Calculated properties

Calculations on Nb4Sb2O [P-6m2] with MACE-MPA-0 (machine-learned potential) (remark: doubtful: it relaxed to a cell whose proportions differ from the given one's by over 8%) yield a cell volume per atom of 19.1 Å^3/atom. With PBE+D3(BJ), we obtain for WS₂ [P6₃/mmc] a cell volume per atom of 17.4 Å^3/atom. Experiment gives it a volume of 17.68 Å³/atom (diffraction).